Computed values

[r2SCAN meta-GGA] Mn5Ir in P-62m, no. 189 (remark: doubtful: it includes the strain energy of another functional's geometry): formation energy = 0.33 eV atom⁻¹
[AM05] CuBiO2 in C2/m, no. 12 (remark: doubtful: it includes the strain energy of another functional's geometry): formation energy = -0.71 eV atom⁻¹
[PET-OMat-S (machine-learned potential)] KMo3Te3 in P63/m, no. 176: formation energy = -0.51 eV atom⁻¹
[rMS-RPBEl] IrAl3 in Pnma, no. 62 (remark: doubtful: it includes the strain energy of another functional's geometry): formation energy = -0.67 eV atom⁻¹
[PBEsol+D3(BJ)] In2Te in C2/m (remark: doubtful: it includes the strain energy of another functional's geometry): formation energy = -0.12 eV atom⁻¹; vs lab value: In2Te (orthorhombic, Pnnm): formation enthalpy -79.9 kJ/mol (298 K)
[r2SCAN meta-GGA] CdHg3Sn2Si2P8 in C2, no. 5: formation energy = -0.05 eV atom⁻¹
[DFT (PBEsol)] Ti3Cu3S8 in R-3m, no. 166: formation energy = -0.98 eV atom⁻¹
[HSE06 hybrid DFT] In2Ga3PAs4 in Imm2: formation energy = -0.41 eV atom⁻¹
[MACE-MPA-0 (machine-learned potential)] CsNdS2 in R-3m, no. 166: formation energy = -1.82 eV atom⁻¹
[r2SCAN+rVV10] Sr2Ni3 in P-3m1, no. 164 (remark: doubtful: it includes the strain energy of another functional's geometry): formation energy = -0.02 eV atom⁻¹
[TM] delafossite copper(I) gallium oxide in R-3m, no. 166: formation energy = -1.37 eV atom⁻¹
[rev-vdW-DF2] Be3Se2S in C2/m, no. 12: formation energy = -0.85 eV atom⁻¹
[r2SCAN+D4] LaP2 in Cc (remark: doubtful: it includes the strain energy of another functional's geometry): formation energy = -1.29 eV atom⁻¹
[MACE-MPA-0 (machine-learned potential)] Ta2TiNb3Pt2 in C2, no. 5: formation energy = -0.46 eV atom⁻¹
[r2SCAN meta-GGA] Ta5MoPt10 in Immm: formation energy = -0.62 eV atom⁻¹
[MACE-MPA-0 (machine-learned potential)] zirconium(IV) telluride (ZrTe2) in C2/m, no. 12: formation energy = -0.85 eV atom⁻¹; vs lab value: ZrTe2 (P-3m1): formation enthalpy -294.1 kJ/mol, or -1.016 eV/atom (powder, 298.15 K, fluorine combustion calorimetry)
[PET-OMat-S (machine-learned potential)] Pd3Pt9Al4 in Amm2: formation energy = -0.69 eV atom⁻¹
[PET-OMat-S+D3(BJ) (machine-learned potential)] Sn2GeS2Se4 in C2/m, no. 12: formation energy = -0.35 eV atom⁻¹
[r2SCAN+SOC] TaMoAs2 in P-3m1, no. 164: formation energy = -0.37 eV atom⁻¹
[r2SCAN meta-GGA] Cu2CdSnSeTe3 in Cm, no. 8: formation energy = -0.31 eV atom⁻¹
[HSE06 hybrid DFT] ScAgF4 in P21/c, no. 14 (remark: doubtful: it includes the strain energy of another functional's geometry): formation energy = -3.15 eV atom⁻¹
[r2SCAN meta-GGA] Sc4Pd2CuIn in R-3m, no. 166: formation energy = -0.66 eV atom⁻¹
[DFT (PBEsol)] CrMn2Al in P4/mmm, no. 123: formation energy = -0.18 eV atom⁻¹
[GAM] Au2In in I4/mcm, no. 140 (remark: doubtful: it includes the strain energy of another functional's geometry): formation energy = 0.06 eV atom⁻¹